Calculated properties

With r²SCAN, we obtain for Zr<sub>3</sub>Cu<sub>5</sub> (Cmcm) (ISPIN = 1) a volume per atom of 16 Å3/atom. With HSEsol, we obtain for K<sub>2</sub>CuNbSe<sub>4</sub> (Fddd) a volume per atom of 29 Å3/atom. Calculations on Co<sub>2</sub>NbMoS<sub>6</sub> (P-3m1) with r2SCAN+rVV10 yield a volume per atom of 16 Å3/atom. With r2SCAN+rVV10, we obtain for Ti<sub>3</sub>AuSb<sub>5</sub> (C2/m) a volume per atom of 22 Å3/atom. Calculations on Ti<sub>3</sub>SiO<sub>8</sub> (P2<sub>1</sub>/c) with r2SCAN+U yield a volume per atom of 10 Å3/atom. Calculations on HgTeO<sub>2</sub>F<sub>2</sub> (Cmcm) with r²SCAN yield a volume per atom of 16 Å3/atom. With r2SCAN+rVV10, we obtain for Nb<sub>4</sub>P<sub>3</sub>N (R3m) a volume per atom of 15 Å3/atom. Calculations on TaCo<sub>3</sub>Ru<sub>4</sub> (Im-3m) with r²SCAN yield a volume per atom of 14 Å3/atom. With r²SCAN, we obtain for TiTaMn<sub>6</sub> (Fm-3m) a volume per atom of 15 Å3/atom. Calculations on MnAl<sub>2</sub>Si (P4<sub>2</sub>/mnm) with r²SCAN yield a volume per atom of 15 Å3/atom. With r2SCAN+rVV10, we obtain for Ni<sub>2</sub>Sc<sub>2</sub>Te<sub>5</sub> (C2/m) a volume per atom of 26 Å3/atom. With r²SCAN, we obtain for HfSi<sub>6</sub> (Pmn2<sub>1</sub>) a volume per atom of 19 Å3/atom. Calculations on BaCa<sub>2</sub>O<sub>3</sub> (P3) with r²SCAN yield a volume per atom of 17 Å3/atom. With r²SCAN, we obtain for LiTa<sub>12</sub>O<sub>12</sub> (Im-3m) a volume per atom of 12 Å3/atom. Calculations on Zn<sub>3</sub>O<sub>2</sub>(CO<sub>3</sub>) (C2) with r2SCAN+rVV10 yield a volume per atom of 13 Å3/atom. Calculations on Ca<sub>3</sub>TiOS<sub>4</sub> (P-1) with r²SCAN yield a volume per atom of 21 Å3/atom. With r²SCAN, we obtain for ZrRu<sub>2</sub>O<sub>6</sub> (P4<sub>2</sub>/mnm) a volume per atom of 11 Å3/atom. With r2SCAN+U, we obtain for CuSiO<sub>3</sub> (P2<sub>1</sub>/c) a volume per atom of 11 Å3/atom. In the lab, CuSiO3 (R-3) shows a volume of 15.50 Å³/atom (diffraction). With r²SCAN, we obtain for antiperovskite Sc<sub>3</sub>TlC a volume per atom of 19 Å3/atom. With r²SCAN, we obtain for Zr10MoBi5 (I422) a volume per atom of 23 Å3/atom. With r2SCAN+U, we obtain for CdFe4V2O12 (P63/mmc) a volume per atom of 12 Å3/atom. With optB86b-vdW, we obtain for Ra<sub>5</sub>Pb<sub>2</sub>Te<sub>4</sub> (I4/mmm) a volume per atom of 44 Å3/atom. Calculations on PtTiF<sub>7</sub> (P1) with r2SCAN+rVV10 yield a volume per atom of 13 Å3/atom. Calculations on Cs9(CN)2Cl7 (P31m) with r²SCAN yield a volume per atom of 33 Å3/atom. Calculations on BaVS3 (Cmcm) with r2SCAN+rVV10 yield a volume per atom of 24 Å3/atom. Measurements on BaVS3 (Cmcm) find a volume of 21.73 Å³/atom (diffraction). With r2SCAN+rVV10, we obtain for ordered MgTe<sub>0.8</sub>S<sub>0.2</sub> (R3m) a volume per atom of 31 Å3/atom. With r2SCAN+rVV10, we obtain for LaVP2 (Pnma) a volume per atom of 20 Å3/atom. Calculations on TlRuO<sub>3</sub> (P-31c) with r²SCAN yield a volume per atom of 17 Å3/atom. With r2SCAN+rVV10, we obtain for NaCdBi (Pnma) a volume per atom of 28 Å3/atom. With r2SCAN+rVV10, we obtain for AgBi<sub>2</sub>SbO<sub>6</sub> (P2<sub>1</sub>/c) a volume per atom of 14 Å3/atom. With r²SCAN, we obtain for NaLiCuOF<sub>2</sub> (P1) a volume per atom of 10 Å3/atom. Calculations on Cu3ScO6 (P21/c) with r²SCAN yield a volume per atom of 10 Å3/atom.